Computed values

molybdenum ditelluride, 2D sheet | HSE06 | calculated direct band gap: 1.601 eV
InSc2AlN4 (space group P-4m2), +1.5% biaxial strain in the (001) plane, other dimensions held | PBEsol | calculated direct band gap: 1.688 eV
orthorhombic AlBN₂ (space group Pmm2, no. 25), under an applied pressure of 3 GPa | optB88-vdW | calculated direct band gap: 3.113 eV
tetragonal cesium lead tin bromide (Cs₂PbSnBr₆) (space group P4/mmm, no. 123), uniaxial [100] strain of +3.6% | r²SCAN | calculated direct band gap: 1.285 eV
tetragonal strontium scandium tantalum oxide (Sr₂ScTaO₆) (space group P4/mmm, no. 123) | LAK | calculated direct band gap: 2.067 eV
tetragonal tin magnesium oxide (SnMgO₂) (space group P4mm, no. 99) | TASK | calculated direct band gap: 3.707 eV
GaSc5N6 (space group P-6m2), +1.5% uniaxial strain along [0001] | LDA | calculated direct band gap: 1.349 eV
W3MoS8 (space group Imm2), -4.5% uniaxial strain along [100] | r2SCAN+rVV10 | calculated direct band gap: 1.500 eV [expt.: Mo0.25W0.75S2 (alloy, P63/mmc): band gap = 2.27 eV (1 layer, 300 K, scanning tunnelling spectroscopy)]
tetragonal Si₂C₃ (space group I4̄m2, no. 119) | PBE | calculated direct band gap: 1.580 eV
orthorhombic Sb₃N₅ (space group Cmcm, no. 63), uniaxial [001] strain of +2.4% | PBE (remark: doubtful: the gap is so narrow that the bands may be crossed or inverted) | calculated direct band gap: 0.245 eV
Mo2S2SeTe (space group P3m1), +1% uniaxial strain along [0001] | PBEsol | calculated direct band gap: 0.535 eV
monoclinic HZO (space group Cm, no. 8) | mBJ | calculated direct band gap: 5.632 eV